Simulation summary

We ran PBEsol on Fe3AuNi8 (space group Pmmm) and found that its formation energy is -0.03 eV per atom.
When ZrWTe8 (space group P422) is calculated with PET-MAD-S 1.6 (machine-learned potential), the shear modulus (Hill average) is 18.93 GPa, the Young's modulus (Hill average) is 46.54 GPa, the elastic constant C11 is 78.08 GPa, the elastic constant C12 is 14.24 GPa, the elastic constant C13 is -2.25 GPa and the elastic constant C33 is 82.98 GPa.
When cristobalite-type BPO4 is calculated with PET-MAD-S 1.6 (machine-learned potential), the shear modulus (Hill average) is 62.97 GPa, the Young's modulus (Hill average) is 138.9 GPa, the elastic constant C11 is 147.8 GPa, the elastic constant C12 is -38.20 GPa, the elastic constant C13 is 44.46 GPa and the elastic constant C33 is 166.7 GPa.
When Cd2SeTe (space group P3m1) is calculated with GW (G0W0@PBEsol), the calculated smallest direct gap is 0.800 eV.
When rock-salt RbCl (space group Fm-3m) (under 1.5 GPa pressure) is calculated with PBE, the calculated smallest direct gap is 5.202 eV. In the lab, RbCl (NaCl type, Fm-3m) at ambient pressure shows a band gap of 8.2 eV.
We ran PBEsol on MnNiSSe (space group Pmc2_1) (+0.5% uniaxial strain parallel to [100]) and found that its net magnetic moment is 0.75 μB per atom.
When BiSbSeTe2 (space group R3m) (under biaxial strain of +3.6% in the (0001) plane) is calculated with PET-OMat-S+D3(BJ) (machine-learned potential), the lowest optical phonon at the zone centre (negative if imaginary) is 44.52 cm⁻¹.
When Sr2HfTiO6 (space group Amm2) (under biaxial strain of +1.5% in the (001) plane) is calculated with MACE-MPA-0 (machine-learned potential), the volume is 13.7 Å³ per atom.
When MgZn5S4Te2 (space group P3m1) is calculated with HSE06@PBE, the calculated smallest direct gap is 1.002 eV.
When GaAuS3 (space group C2/c) is calculated with PBE, the hole mass (harmonic mean over directions) is 0.787 m_e.
We ran PBEsol on In3AlSb4 (space group Pmm2) and found that its volume is 33.2 Å³ per atom.
When high quartz (SiO2) (under biaxial strain of +1.2% in the (0001) plane) is calculated with Tersoff (force field), the volume is 14.4 Å³ per atom. In experiments on unstrained SiO2 (P6222), the volume is 13.23 Å³/atom (diffraction).
When Co3Pt3Ni2 (space group Pmm2) is calculated with PBEsol, the calculated band gap is 0.00 eV.
We ran LAK on AgCuAl2 (space group Cm) and found that its density of states within about 0.2 eV of the Fermi level is 0.307 states/eV per atom and its mean Fermi velocity is 9.731 10⁵ m/s.
When In2Al8P5Sb5 (space group Cm) is calculated with PBE, the hole mass (harmonic mean over directions) is 0.324 m_e.
We ran GFN1-xTB (tight binding) on W4SeS7 (space group Cm) and found that its hole mass (harmonic mean over directions) is 0.676 m_e.
We ran PET-OMat-S (machine-learned potential) on MoMn (space group P4/mmm) and found that its formation energy is 0.11 eV per atom.
When a freestanding sheet of Zr2S3Se (strained -0.8% along both in-plane axes) is calculated with HSE06, the electron affinity is 5.52 eV.
When Hg2SeTe (space group P3m1) (in the Cd2SeTe lattice) is calculated with LDA, the mean distance to the nearest neighbour is 2.645 Å and the mean distance from the Hg site to its 4 nearest neighbours is 2.684 Å.
When a freestanding sheet of WMoS2Se2 (uniaxial ε = +0.8% along the shortest lattice translation) is calculated with HSE06, the electron affinity is 3.93 eV.
When orthorhombic Ca2Si (-3% uniaxial strain parallel to [010]) is calculated with PBEsol, the hole mass (harmonic mean over directions) is 0.456 m_e, the energy relative to the unstrained cell is 4.392 meV/atom and the uniaxial stress, positive in tension is -1.726 GPa.
When MnNi2Sb (space group P6_3/mmc) is calculated with SevenNet-0 (machine-learned potential), the volume is 14.7 Å³ per atom. Experimentally, MnNi2Sb (Fm-3m) has a volume of 13.50 Å³/atom (diffraction).
We ran PBE on thortveitite-type Mg2As2O7 (space group C2/m) (under biaxial strain of +2% in the (001) plane) and found that its lattice constant a is 6.747 Å, its lattice constant b is 8.849 Å, its lattice constant c is 4.779 Å, its density is 3.728 g/cm³, its mean distance to the nearest neighbour is 1.782 Å and its shortest distance from Mg to its first shell of neighbours is 2.093 Å. When Mg2As2O7 (C2/m) is measured, a = 6.567, b = 8.524, c = 4.739 Å (X-ray diffraction, on the paper's own axes). When unstrained Mg2As2O7 (thortveitite type, C2/m) is measured, the density is 3.982 g/cm³ (directly measured density).
When Hf2ZrNiSi4 (space group Pm) (+2% uniaxial strain parallel to [010]) is calculated with PBEsol, the volume is 15.9 Å³ per atom.
When TiPb3O6 (space group P4/mmm) is calculated with LDA, the formation energy is -1.75 eV per atom.
We ran MACE-MPA-0 (machine-learned potential) on monoclinic Cu2SnS3 (under biaxial strain of +0.8% in the (100) plane) and found that its volume is 20.6 Å³ per atom. In the lab, unstrained Cu2SnS3 (Cc) shows a volume of 20.11 Å³/atom (diffraction).
We ran LAK on In3GaN4 (space group P3m1) and found that its volume is 15.1 Å³ per atom.
When LaYTi2O6 (space group Pm) is calculated with SevenNet-l3i5 (machine-learned potential) (remark: doubtful: it relaxed to a cell whose proportions differ from the given one's by over 8%), the formation energy is -3.04 eV per atom.
We ran PBEsol on Co2Mg11 (space group I-43m) and found that its formation energy is 0.06 eV per atom.
When MnIrNiIn (space group F-43m) is calculated with PBEsol, the density of states within about 0.2 eV of the Fermi level is 0.637 states/eV per atom, the mean Fermi velocity is 3.867 10⁵ m/s, the spin polarisation near the Fermi level is -25.23 % and the largest spin moment on one atom is 3.432 μB.
We ran HSEsol on a sheet of KI (on the lattice of TlI) and found that its electron affinity is 1.46 eV.
We ran PET-OMat-S (machine-learned potential) on Li2Cu2SnS4 (space group I-42m) and found that its lowest optical phonon at the zone centre (negative if imaginary) is 61.10 cm⁻¹.